Simulation summary

FeB-type HfSi in Pnma | hybrid DFT (HSE06) | volume: 17 Å³ per atom; vs observed: volume 16.97 Å³/atom (diffraction)
K3P in P63/mmc, +2.4% biaxial strain in the (0001) plane | DFT-PBEsol | calculated smallest direct gap: 0.250 eV
tetragonal Pb6HgTe7 in I4/mmm | hybrid DFT (HSE06) | calculated band gap: 0.3 eV
monoclinic Cs5RbCl2Br4 in C2/m | DFT (LDA) (remark: doubtful) | hole mass (harmonic mean over directions): 1.689 m_e
tetragonal TiSi2C3 in I-4m2 | mBJ (remark: doubtful) | electron effective mass: 0.37 electron masses
orthorhombic CuAg in Pmmn | DFT (r2SCAN) | density: 9.773 g/cm³ | mean distance to the nearest neighbour: 2.648 Å | lattice constant a: 2.786 Å | lattice constant b: 4.475 Å | lattice constant c: 4.673 Å | mean distance from the Cu site to its 12 nearest neighbours: 2.734 Å; vs observed: CuAg (amorphous): density 9.75 g/cm³ (metallic glass)
Ga2Al4N3As3 in Cm, +1.6% uniaxial strain along [100] | HISS (remark: doubtful: this method may have relaxed the cell to another structure than the given one) | calculated smallest direct gap: 1.190 eV | energy relative to the unstrained cell: -5.705 meV/atom | uniaxial stress, positive in tension: -4.991 GPa
orthorhombic CdHgS2 in Pmc2_1 | optB88-vdW | calculated band gap: 0.2 eV
tetragonal FeNi2MgN in P4/mmm | DFT (LDA) | density of states within about 0.4 eV of the Fermi level: 0.920 states/eV per atom | spin polarisation near the Fermi level: -9.32 % | largest spin moment on one atom: 1.246 μB
CdHgZn2Se4 in P-42m, +1.5% shear strain between [110] and [001] | Stillinger-Weber (force field) | lowest optical phonon at the zone centre (negative if imaginary): 81.70 cm⁻¹
orthorhombic Pb3ZnSTe3 in Amm2 | DFT (r2SCAN) | electron effective mass: 0.24 electron masses
LiAgIn2Se3S in P1 | HSE12s | electron effective mass: 0.19 electron masses
orthorhombic In3Ga2AlP6 in Pmm2 | hybrid DFT (HSE06) | calculated smallest direct gap: 2.084 eV
monoclinic Li2AcBSe3S in Cm | DFT-PBEsol | mean electronic relative permittivity: 6.688 | long-wavelength refractive index (mean over directions): 2.586
cubic TiRuAl2 in F-43m, (001) biaxial strain, ε = +1.2% | PBE0 | calculated band gap: 1.6 eV
orthorhombic HfNbTa2Ge2 in Cmcm, 5 GPa | DFT (r2SCAN) | lattice constant a: 5.362 Å | lattice constant b: 14.41 Å | lattice constant c: 5.365 Å | density: 12.48 g/cm³ | mean distance to the nearest neighbour: 2.687 Å | shortest distance from Hf to its first shell of neighbours: 2.693 Å
trigonal MgHgZn2S4 in P3m1 | DFT-PBEsol | electron effective mass: 0.15 electron masses
hexagonal LiCaAs in P-6m2 | PET-MAD-S 1.6 (machine-learned potential) | shear modulus (Hill average): 29.48 GPa | Young's modulus (Hill average): 72.49 GPa | elastic constant C11: 102.2 GPa | elastic constant C12: 30.51 GPa | elastic constant C13: 8.69 GPa | elastic constant C33: 103.3 GPa
monoclinic GaBAsSb in Cc | r2SCAN-L | hole mass (harmonic mean over directions): 0.145 m_e
tetragonal Mg3GeS4 in I-42m | DFT-PBEsol (remark: without LO-TO splitting) | highest zone-center phonon: 334 cm⁻¹
Ga3AlPN3 in Pm, +1.6% uniaxial strain along [100] | DFT (r2SCAN) | longest distance from P to its first shell of neighbours: 2.290 Å | mean transverse strain: -0.304 %
rhombohedral Ti2CSn in R-3m | hybrid DFT (HSE06) | density of states within about 0.2 eV of the Fermi level: 0.434 states/eV per atom | mean Fermi velocity: 5.041 10⁵ m/s
trigonal SnGe12Si3 in P3m1, (0001) biaxial strain, ε = -3% | DFT-PBEsol | volume: 22 Å³ per atom
tetragonal TiAuIn2 in P4/mmm | vdW-DF-cx (remark: without LO-TO splitting) | highest zone-center phonon: 226 cm⁻¹
tetragonal ScPt2In in I-4m2 | DFT-PBEsol | resistivity times mean free path, ρλ (mean over directions): 15.17 10⁻¹⁶ Ω m² | resistivity times mean free path, ρλ (in the basal plane): 13.04 10⁻¹⁶ Ω m² | resistivity times mean free path, ρλ (along c): 22.51 10⁻¹⁶ Ω m² | Poisson's ratio (Hill average): 0.363 | longitudinal speed of sound in a polycrystal: 4.138 km/s | transverse speed of sound in a polycrystal: 1.917 km/s
tetragonal InAl2PAs2 in I-4m2, under uniaxial strain of -3% in the [110] direction | GFN1-xTB (tight binding) | energy relative to the unstrained cell: 2.914 meV/atom | uniaxial stress, positive in tension: -1.276 GPa
monoclinic ZrS3 in P2_1/m | GLLB-SC | calculated smallest direct gap: 2.266 eV; vs observed: smallest direct gap 2.57 eV (ZrSe3 type, single crystal, E perpendicular to b, optical absorption)
CaF2-type PtGa2, under uniaxial strain of -1% in the [001] direction | DFT-PBEsol | density of states within about 0.2 eV of the Fermi level: 0.378 states/eV per atom | mean Fermi velocity: 10.58 10⁵ m/s | Drude plasma energy (mean over directions): 8.277 eV | Drude plasma energy (in the basal plane): 8.348 eV | Drude plasma energy (along c): 8.134 eV | resistivity times mean free path, ρλ (mean over directions): 8.075 10⁻¹⁶ Ω m²
trigonal RhCuAl in P-3m1 | r2SCAN-L | calculated band gap: 0.0 eV
K2AgNbO4 in I-4, on the lattice of K2NaNbO4 | hybrid DFT (HSE06) | calculated smallest direct gap: 4.443 eV
monoclinic K2CoF2Br2 in C2/m | hybrid DFT (HSE06) (remark: doubtful: two programs disagree under PBEsol) | lattice constant b: 4.027 Å
tetragonal Ta2MoLi in P4/mmm | hybrid DFT (HSE06) | formation energy: 0.2 eV per atom